First-principles data

Calculations on ScIn3N4 (P3m1) with SevenNet-l3i5+D3(BJ) (machine-learned potential) (remark: without LO-TO splitting) yield a highest phonon wavenumber at q = 0 (without LO–TO splitting) of 575 1/cm.
Calculations on hexagonal WMoS2Se2 (P-6m2) (-2% strain applied along the [1-100] axis) with PET-OMat-S+D3(BJ) (machine-learned potential) (remark: without LO-TO splitting) yield a highest phonon wavenumber at q = 0 (without LO–TO splitting) of 424 1/cm.
In experiments on Te (P3121), the highest zone-centre phonon is 140 cm⁻¹ (trigonal, 300 K, Raman scattering). Calculations on trigonal Te with DFT (r2SCAN) (remark: doubtful: it relaxed to a cell whose proportions differ from the given one's by over 8%; without LO-TO splitting) yield a highest phonon wavenumber at q = 0 (without LO–TO splitting) of 142 1/cm.
Calculations on InGa4N5 (R3m) with GFN1-xTB (tight binding) (remark: without LO-TO splitting) yield a highest phonon wavenumber at q = 0 (without LO–TO splitting) of 514 1/cm.
Calculations on orthorhombic ZnPb (Pmma) with DFT (r2SCAN) (remark: without LO-TO splitting) yield a highest phonon wavenumber at q = 0 (without LO–TO splitting) of 169 1/cm.
With MACE-MPA-0 (machine-learned potential), we obtain for NaCl-type SnSb (+1% [001] uniaxial strain, lateral dimensions fixed) (remark: without LO-TO splitting) a highest phonon wavenumber at q = 0 (without LO–TO splitting) of 58 1/cm.
With PET-OMAD-S (machine-learned potential), we obtain for Ti2PdZn (P4/mmm) (-3% biaxial strain in the (001) plane) (remark: without LO-TO splitting) a highest phonon wavenumber at q = 0 (without LO–TO splitting) of 261 1/cm.
Calculations on hexagonal MoWS4 (P-6m2) (biaxially strained by +1% in the (0001) plane) with optB88-vdW (remark: without LO-TO splitting) yield a highest phonon wavenumber at q = 0 (without LO–TO splitting) of 446 1/cm.
With EAM (force field), we obtain for cubic ZrTi (Pm-3m) (external pressure of 10 GPa) (remark: without LO-TO splitting) a highest phonon wavenumber at q = 0 (without LO–TO splitting) of 260 1/cm.
Calculations on cubic LiPb2ReO6 (Fm-3m) with SevenNet-l3i5 (machine-learned potential) (remark: without LO-TO splitting) yield a highest phonon wavenumber at q = 0 (without LO–TO splitting) of 765 1/cm.
With MACE-MPA-0 (machine-learned potential), we obtain for rhombohedral BeAu4Se6 (R-3m) (remark: without LO-TO splitting) a highest phonon wavenumber at q = 0 (without LO–TO splitting) of 236 1/cm.
Calculations on rhombohedral W2CGe (R-3m) with PET-OMAD-S (machine-learned potential) (remark: doubtful: it relaxed to a cell whose proportions differ from the given one's by over 8%; without LO-TO splitting) yield a highest phonon wavenumber at q = 0 (without LO–TO splitting) of 704 1/cm.
Calculations on orthorhombic In2GaP3 (Imm2) (+0.8% strain applied along the [010] axis) with DFT-PBEsol (remark: without LO-TO splitting) yield a highest phonon wavenumber at q = 0 (without LO–TO splitting) of 357 1/cm.
As measured, ZnO (P63mc) has a highest zone-centre phonon of 552 cm⁻¹ (the silent B1 mode, at 10 K, by inelastic neutron scattering, on a single crystal). Calculations on B3 ZnO (biaxially strained by -1% in the (111) plane) with LDA+U (remark: without LO-TO splitting) yield a highest phonon wavenumber at q = 0 (without LO–TO splitting) of 437 1/cm.
Measurements on Ni3S2 (R32) find a highest zone-centre phonon of 351 cm⁻¹ (Raman). Calculations on rhombohedral Ni3S2 with MACE-MPA-0 (machine-learned potential) (remark: without LO-TO splitting) yield a highest phonon wavenumber at q = 0 (without LO–TO splitting) of 275 1/cm.
Calculations on rutile NiF2 (biaxially strained by +2% in the (001) plane) with DFT-PBEsol (remark: doubtful; without LO-TO splitting) yield a highest phonon wavenumber at q = 0 (without LO–TO splitting) of 400 1/cm.
Calculations on monoclinic Ge3C (P2/m) with PET-OMat-S (machine-learned potential) (remark: without LO-TO splitting) yield a highest phonon wavenumber at q = 0 (without LO–TO splitting) of 867 1/cm.
Calculations on rhombohedral K5CuSb2 (R-3m) with r2SCAN+D3(BJ)-ATM (remark: without LO-TO splitting) yield a highest phonon wavenumber at q = 0 (without LO–TO splitting) of 248 1/cm.
With PET-OMat-S (machine-learned potential), we obtain for hexagonal NaLaAg10 (P6/mmm) (remark: without LO-TO splitting) a highest phonon wavenumber at q = 0 (without LO–TO splitting) of 208 1/cm.
Calculations on tetragonal Li2PtF6 (P42/mnm) (+3% biaxial strain parallel to (001), zero out-of-plane strain) with DFT-PBEsol (remark: without LO-TO splitting) yield a highest phonon wavenumber at q = 0 (without LO–TO splitting) of 614 1/cm.
Calculations on CsReS4 (I41/amd) with MACE-MPA-0+D3(BJ) (machine-learned potential) (remark: without LO-TO splitting) yield a highest phonon wavenumber at q = 0 (without LO–TO splitting) of 493 1/cm.
Calculations on tetragonal HfZrO4 (P-4m2) with DFT-PBE (remark: without LO-TO splitting) yield a highest phonon wavenumber at q = 0 (without LO–TO splitting) of 637 1/cm.
Calculations on trigonal MgHg2S3 (P3m1) with DFT-PBEsol (remark: without LO-TO splitting) yield a highest phonon wavenumber at q = 0 (without LO–TO splitting) of 341 1/cm.
With PET-MAD-S 1.6 (machine-learned potential), we obtain for trigonal LaAlInN3 (P3m1) (remark: without LO-TO splitting) a highest phonon wavenumber at q = 0 (without LO–TO splitting) of 602 1/cm.
With SevenNet-l3i5 (machine-learned potential), we obtain for hexagonal CoPdGe (P-62m) (remark: without LO-TO splitting) a highest phonon wavenumber at q = 0 (without LO–TO splitting) of 266 1/cm.
With DFT (LDA), we obtain for cubic LiNiAl2 (Fm-3m) (remark: without LO-TO splitting) a highest phonon wavenumber at q = 0 (without LO–TO splitting) of 495 1/cm.
Measurements on PtS2 (P-3m1) find a highest zone-centre phonon of 343 cm⁻¹ (film, Raman). With PBE+D3(BJ), we obtain for 1T-PtS2 (at the lattice parameters of PtSe2) (remark: without LO-TO splitting) a highest phonon wavenumber at q = 0 (without LO–TO splitting) of 303 1/cm.
With PET-OMat-S (machine-learned potential), we obtain for orthorhombic Hf2WRuN4 (Pmmm) (remark: without LO-TO splitting) a highest phonon wavenumber at q = 0 (without LO–TO splitting) of 591 1/cm.
As measured, WSi2 (I4/mmm) has a highest zone-centre phonon of 450 cm⁻¹ (film, Raman scattering). Calculations on tetragonal WSi2 (I4/mmm) (-3% [100] uniaxial strain, lateral dimensions fixed) with MACE-MPA-0 (machine-learned potential) (remark: without LO-TO splitting) yield a highest phonon wavenumber at q = 0 (without LO–TO splitting) of 427 1/cm.
Calculations on rhombohedral Li2TaNbO6 (R-3) (-2.4% strain applied along the [0001] axis) with DFT-PBEsol (remark: without LO-TO splitting) yield a highest phonon wavenumber at q = 0 (without LO–TO splitting) of 901 1/cm.
In experiments on unstrained Ba2ZnWO6 (Fm-3m), the highest zone-centre phonon is 822 cm⁻¹ (powder, Raman). Calculations on Ba2ZnWO6 (Fm-3m) (+2.4% uniaxial strain along [110]) with DFT-PBEsol (remark: without LO-TO splitting) yield a highest phonon wavenumber at q = 0 (without LO–TO splitting) of 804 1/cm.
Calculations on cubic LaHg3 (Pm-3m) with DFT (r2SCAN) (remark: without LO-TO splitting) yield a highest phonon wavenumber at q = 0 (without LO–TO splitting) of 94 1/cm.